DFT results

1. Y2Ni6AlTl3 (space group C2/m), +1% biaxial strain in the (100) plane: r2SCAN volume per atom 17.2 Å^3/atom
2. Zr₃Hf₃GeSi₂ (space group P6̄2m, hexagonal): GAM volume per atom 18.9 Å^3/atom
3. AgPtCuAl5 (space group P4mm), +0.75% uniaxial strain along [001]: SevenNet-l3i5 (machine-learned potential) volume per atom 15.4 Å^3/atom
4. NbTaGe (space group I4/mmm, tetragonal): SevenNet-0 (machine-learned potential) volume per atom 17.5 Å^3/atom
5. TiMo₃S₂Te₆ (space group P3m1, trigonal), under 3 GPa: rev-vdW-DF2 volume per atom 22.3 Å^3/atom
6. KAgZnO2 (space group C2/m): PBEsol volume per atom 16.0 Å^3/atom
7. MnBO3 (space group R-3c): r2SCAN volume per atom 9.0 Å^3/atom
8. C10H5ClF2N2OS (space group P-1): rVV10 volume per atom 11.6 Å^3/atom; vs experiment: volume 12.41 Å³/atom (296 K, diffraction)
9. Ni₂GeSi (space group P2₁/m, monoclinic), -1% equibiaxial strain in (001): PBEsol volume per atom 12.4 Å^3/atom
10. TaAg (space group Pm3̄m, cubic): LDA volume per atom 16.8 Å^3/atom
11. AuCo₂Sn₂ (space group Pmma, orthorhombic): PBEsol volume per atom 16.1 Å^3/atom
12. Fe₆InSi (space group R3̄m, rhombohedral): SevenNet-l3i5 (machine-learned potential) volume per atom 12.5 Å^3/atom
13. Cu4Si2SeSTe4 (space group Cm): r2SCAN volume per atom 23.5 Å^3/atom
14. Sn₅S₂SeTe₂ (space group R3̄m, rhombohedral), +1.6% equibiaxial strain in (0001): optPBE-vdW volume per atom 29.6 Å^3/atom
15. NbMo₃S₂Se₆ (space group P6̄m2, hexagonal): rev-vdW-DF2 volume per atom 20.2 Å^3/atom
16. ScMnH5 (space group C2/c): PBEsol volume per atom 6.8 Å^3/atom
17. carbon tetraiodide (space group I4̄2m, tetragonal), uniaxial strain ε = +0.8% along [110]: r2SCAN+D3(BJ) volume per atom 37.6 Å^3/atom
18. In5Sn2 (space group C2/m): r2SCAN volume per atom 26.7 Å^3/atom
19. Tl₂WBr₆ (space group Fm3̄m, cubic), -2% equibiaxial strain in (111): vdW-DF3-opt1 volume per atom 28.1 Å^3/atom
20. SrAu₂ZnSn (space group F222, orthorhombic), ordered I4̄m2 structure: PBEsol volume per atom 22.6 Å^3/atom
21. Ruddlesden-Popper barium orthostannate, uniaxial strain ε = +1% along [110]: PBEsol volume per atom 16.3 Å^3/atom; vs experiment: unstrained Ba2SnO4 (I4/mmm): volume 16.17 Å³/atom (diffraction)
22. rutile-type tantalum dioxide, uniaxial strain ε = +0.75% along [100]: PET-MAD-S 1.6 (machine-learned potential) volume per atom 11.7 Å^3/atom; vs experiment: unstrained TaO2 (I41/a): volume 11.31 Å³/atom (diffraction)
23. FePtPdNi (space group Pmm2): EAM (force field) volume per atom 12.8 Å^3/atom
24. Y₂FeO₄ (space group I4/mmm, tetragonal), under 4 GPa: r2SCAN volume per atom 11.8 Å^3/atom